{"formula": "D022 niobium trialuminide", "case": "biaxially strained by -2.4% in the (110) plane", "xc": "HSE06", "remark": "without LO-TO splitting", "ω_max(Γ) [cm^-1]": 409}
{"formula": "AgCuZnSiSe4", "sg": "I-4", "xc": "PET-MAD-S 1.6 (machine-learned potential)", "remark": "without LO-TO splitting", "ω_max(Γ) [cm^-1]": 391}
{"formula": "SnGe3Si8", "sg": "P3m1", "xc": "PET-MAD-S 1.6 (machine-learned potential)", "remark": "without LO-TO splitting", "ω_max(Γ) [cm^-1]": 483}
{"formula": "Fe3GaN", "sg": "Pm-3m", "xc": "PBEsol", "remark": "doubtful: two programs disagree under PBEsol; without LO-TO splitting", "ω_max(Γ) [cm^-1]": 600}
{"formula": "P4SeTe5", "sg": "C2/m", "xc": "PET-OMat-S (machine-learned potential)", "remark": "without LO-TO splitting", "ω_max(Γ) [cm^-1]": 302}
{"formula": "SrLaZnNbO6", "sg": "P1", "xc": "SevenNet-0 (machine-learned potential)", "remark": "without LO-TO splitting", "ω_max(Γ) [cm^-1]": 724}
{"formula": "Hf2CO", "sg": "P4/mmm", "xc": "MACE-MPA-0 (machine-learned potential)", "remark": "without LO-TO splitting", "ω_max(Γ) [cm^-1]": 457}
{"formula": "MgTiPd2", "sg": "Fm-3m", "case": "fixed MgHfPd2 cell", "xc": "SevenNet-0 (machine-learned potential)", "remark": "without LO-TO splitting", "ω_max(Γ) [cm^-1]": 216}
{"formula": "In4BiSb3", "sg": "I4mm", "xc": "LDA", "remark": "without LO-TO splitting", "ω_max(Γ) [cm^-1]": 149}
{"formula": "YOs2GeAs", "sg": "I4mm", "xc": "MACE-MPA-0 (machine-learned potential)", "remark": "without LO-TO splitting", "ω_max(Γ) [cm^-1]": 239}
{"formula": "RbInSnBr6", "sg": "P312", "xc": "r2SCAN", "remark": "without LO-TO splitting", "ω_max(Γ) [cm^-1]": 177}
{"formula": "HfTaZn", "sg": "Fmmm", "xc": "PBEsol", "remark": "without LO-TO splitting", "ω_max(Γ) [cm^-1]": 290}
{"formula": "TiRu2RhAl2", "sg": "Cmmm", "case": "under uniaxial strain of +2.4% in the [010] direction", "xc": "r2SCAN", "remark": "without LO-TO splitting", "ω_max(Γ) [cm^-1]": 341}
{"formula": "VB2 (vanadium diboride)", "sg": "R-3m", "xc": "PBEsol", "remark": "without LO-TO splitting", "ω_max(Γ) [cm^-1]": 1007}
{"formula": "CO (carbon monoxide)", "sg": "P213", "experiment": "highest zone-centre phonon 2139 cm⁻¹ (Raman scattering)", "xc": "rev-vdW-DF2", "remark": "without LO-TO splitting", "ω_max(Γ) [cm^-1]": 2123}
{"formula": "TiNb2B4", "sg": "Immm", "xc": "PET-OMAD-S (machine-learned potential)", "remark": "without LO-TO splitting", "ω_max(Γ) [cm^-1]": 833}
{"formula": "ZrScRh10", "sg": "C2/m", "xc": "r2SCAN", "remark": "without LO-TO splitting", "ω_max(Γ) [cm^-1]": 248}
{"formula": "In3Al2As5", "sg": "R3m", "case": "under an applied pressure of 2 GPa", "xc": "PBEsol", "remark": "without LO-TO splitting", "ω_max(Γ) [cm^-1]": 370}
{"formula": "stannite copper cadmium germanium selenide", "experiment": "Cu2CdGeSe4 (Pmn21): highest zone-centre phonon 277 cm⁻¹ (powder, 295 K, micro-Raman)", "xc": "PBEsol", "remark": "without LO-TO splitting", "ω_max(Γ) [cm^-1]": 261}
{"formula": "Rb2KAlF6", "sg": "P-3m1", "xc": "r2SCAN", "remark": "without LO-TO splitting", "ω_max(Γ) [cm^-1]": 593}
{"formula": "PdB", "sg": "P-3m1", "xc": "PBEsol", "remark": "without LO-TO splitting", "ω_max(Γ) [cm^-1]": 631}
{"formula": "zinc metagermanate ilmenite", "case": "biaxially strained by +1.2% in the (0001) plane", "xc": "PBEsol", "remark": "without LO-TO splitting", "ω_max(Γ) [cm^-1]": 663}
{"formula": "CsGaTe2", "sg": "C2", "xc": "PBEsol", "remark": "without LO-TO splitting", "ω_max(Γ) [cm^-1]": 238}
{"formula": "MgNb2Ni3", "sg": "P4/mmm", "case": "+1.6% biaxial strain in the (001) plane, other dimensions held", "xc": "HSE06", "remark": "without LO-TO splitting", "ω_max(Γ) [cm^-1]": 263}
{"formula": "Cu3Au-type VPt3", "case": "under uniaxial strain of +3% in the [001] direction", "xc": "HISS", "remark": "without LO-TO splitting", "ω_max(Γ) [cm^-1]": 211}
{"formula": "Cs2Na2SeTe", "sg": "P4mm", "xc": "LDA", "remark": "without LO-TO splitting", "ω_max(Γ) [cm^-1]": 187}
{"formula": "AgAlTe2 (silver aluminum ditelluride)", "sg": "P-4m2", "xc": "HSE06", "remark": "without LO-TO splitting", "ω_max(Γ) [cm^-1]": 347}
{"formula": "Ga2Se2Te", "sg": "I41md", "case": "under uniaxial strain of -0.5% in the [001] direction", "xc": "PBEsol", "remark": "without LO-TO splitting", "ω_max(Γ) [cm^-1]": 283}
{"formula": "Cs2PbCl4Br2", "sg": "I4/mmm", "xc": "r2SCAN", "remark": "without LO-TO splitting", "ω_max(Γ) [cm^-1]": 246}
{"formula": "Cu2GaPSe4", "sg": "I-42m", "xc": "PET-OMat-S (machine-learned potential)", "remark": "without LO-TO splitting", "ω_max(Γ) [cm^-1]": 229}
{"formula": "SrHgF4", "sg": "P4/mmm", "xc": "PBEsol", "remark": "without LO-TO splitting", "ω_max(Γ) [cm^-1]": 359}
{"formula": "Mn2FeNi", "sg": "Pmm2", "case": "at 4 GPa", "xc": "HSE06", "remark": "without LO-TO splitting", "ω_max(Γ) [cm^-1]": 339}